In4GaSb5 [R3m, rhombohedral] was studied in WC (remark: doubtful), where its density of states within about 0.2 eV of the Fermi energy equals 0.025 states/eV per atom.
Ti5C2N3 [R-3m, rhombohedral] ((0001)-plane biaxial strain: -2%) was studied in DFT-PBEsol, where its lattice parameter a equals 2.939 angstrom, its lattice parameter c equals 37.20 angstrom, its ρ equals 5.469 g cm⁻³, its average nearest-neighbour interatomic distance equals 2.094 angstrom, its minimum first-shell distance around Ti equals 2.085 angstrom and its longest Ti–neighbour distance in the first coordination sphere equals 2.116 angstrom.
Within DFT-PBE, CsHgF3 [Pm-3m, cubic] (at the lattice parameters of CsPbF3) is found to have an average nearest-neighbour interatomic distance of 2.656 angstrom and an average distance from the Hg site to its 6 nearest neighbors of 2.453 angstrom.
ZrHfS2Se2 [P-3m1] was studied in PBE+D3(BJ) (remark: doubtful: the gap is so narrow that the bands may be crossed or inverted), where its computed minimum direct band gap equals 0.940 eV.
In2GaAsSb2 [P3m1, trigonal] was studied in r2SCAN+rVV10, where its wavenumber of the lowest-lying optical phonon at the Brillouin zone centre (negative if imaginary) equals 34.73 cm⁻¹.
Within rev-vdW-DF2, Mo3VTe8 [P-6m2] (+3% biaxial strain in the (0001) plane) is found to have a maximum local spin moment of 0.872 Bohr magnetons, an energy relative to the unstrained structure of 18.32 meV per atom and a mean biaxial stress (tension positive) of 3.810 GPa.
InAlSb2 [R3m, rhombohedral] ((0001)-plane biaxial strain: +1.5%) was studied in MACE-MPA-0 (machine-learned potential), where its wavenumber of the lowest-lying optical phonon at the Brillouin zone centre (negative if imaginary) equals 40.96 cm⁻¹.
WVGeSi3 [P4mm, tetragonal] was studied in SevenNet-l3i5 (machine-learned potential), where its E_form equals -0.28 eV atom⁻¹.
Experiment gives unstrained PtSn4 (orthorhombic PtSn4 type, Ccce) a band gap of 0 eV (metallic, no gap). Within DFT (LDA), PtSn4 [Ccce, orthorhombic] ((001)-plane biaxial strain: +0.75%) is found to have a computed E_g of 0.00 eV.
Within MS2, Cu2In2HfSnO8 [Imm2, orthorhombic] is found to have a net magnetization of 0.03 μ_B/atom.
In the lab, unstrained GaSe (P63/mmc) shows a volume of 24.13 Å³/atom (diffraction). Within PBE+D3(BJ), 2H beta-GaSe ((0001)-plane biaxial strain: +2.4%) is found to have a cell volume per atom of 25.5 A^3/atom.
TaAl2 [P6222] (at 12 GPa) was studied in AM05, where its cell volume per atom equals 15.2 A^3/atom.
Within rev-vdW-DF2, Au2SbBi [P4/mmm, tetragonal] is found to have an incompressibility of 78 GPa.
Within DFT-r2SCAN, FeO [Fm-3m, cubic] is found to have a net magnetization of 2.00 μ_B/atom.
Within PET-OMAD-S (machine-learned potential), Cu2PbPAs [P4mm, tetragonal] is found to have an E_form of 0.08 eV atom⁻¹.
Within rev-vdW-DF2, CuBiNCl [R3m, rhombohedral] is found to have a direction-averaged hole mass m_h (harmonic mean) of 0.852 m0.
Within DFT-PBE, Nb2TiWO8 [Cm, monoclinic] ([001] axis strained uniaxially by +0.75%) is found to have a density of states within about 0.4 eV of the Fermi energy of 0.361 states/eV per atom.
Within DFT-PBEsol, Na4AgF3Br2 [Immm, orthorhombic] (uniaxial ε_[010] = +2%, ε_⊥ = 0) is found to have a computed minimum direct band gap of 1.554 eV.
CdZn3O4 [P-43m, cubic] was studied in MACE-MPA-0+D3(BJ) (machine-learned potential), where its incompressibility equals 123 GPa.
Within DFT-PBE, LaPbAlZrO6 [F-43m, cubic] is found to have an E_form of -2.83 eV atom⁻¹.
BTaO4 [I4_1/amd, tetragonal] was studied in HSE06@PBE, where its computed E_g equals 5.61 eV.
Ag2In2SSe3 [C2, monoclinic] ([100] axis strained uniaxially by -0.75%) was studied in DFT (LDA), where its energy relative to the unstrained structure equals 0.165 meV per atom and its uniaxial stress (+ tensile, − compressive) equals -0.260 GPa.
LaY2ScO6 [P3m1, trigonal] was studied in LAK (remark: doubtful), where its direction-averaged hole mass m_h (harmonic mean) equals 1.711 m0.
Zr3NbN4 [Cmmm] was studied in revPBE, where its density of states within about 0.2 eV of the Fermi energy equals 0.377 states/eV per atom.
CuPt-ordered GaAlAs2 [R3m] (-2.25% uniaxial strain along [0001], other dimensions held) was studied in DFT (LDA), where its wavenumber of the lowest-lying optical phonon at the Brillouin zone centre (negative if imaginary) equals 59.68 cm⁻¹.
CdZnSeTe [P3m1, trigonal] (+3% biaxial (10-10) strain at constant perpendicular cell length) was studied in PET-OMat-S (machine-learned potential), where its energy relative to the unstrained structure equals 15.64 meV per atom and its mean biaxial stress (tension positive) equals 2.616 GPa.
Experimentally, Sb2S3 (stibnite, Pnma) has a density of 4.63 g/cm³ (specific gravity of mineral). Sb2S3 [R-3m] was studied in PBE+D3(BJ), where its ρ equals 4.767 g cm⁻³, its average nearest-neighbour interatomic distance equals 2.706 angstrom, its lattice parameter a equals 3.880 angstrom, its lattice parameter c equals 27.23 angstrom and its average first-shell bond length around the S site equals 2.768 angstrom.
CsBiO3 [Pm-3m] (on the lattice of RbBiO3) was studied in DFT (LDA), where its incompressibility equals 120 GPa.
Sc2BN3 [P-3m1] was studied in DFT-PBE (remark: without LO-TO splitting), where its ω_max(Γ) equals 733 cm⁻¹.
Within DFT-PBEsol, Ba2ZrSnSe6 [P4/mmm, tetragonal] is found to have a cell volume per atom of 28.9 A^3/atom.
InGa2P2As [Imm2, orthorhombic] was studied in DFT-PBEsol, where its lattice parameter a equals 3.980 angstrom, its lattice parameter b equals 3.996 angstrom, its lattice parameter c equals 17.05 angstrom, its ρ equals 4.789 g cm⁻³, its average nearest-neighbour interatomic distance equals 2.416 angstrom and its minimum first-shell distance around Ga equals 2.380 angstrom.
Ga7AlAs8 [P-4m2] was studied in DFT-PBEsol, where its E_form equals -0.33 eV atom⁻¹.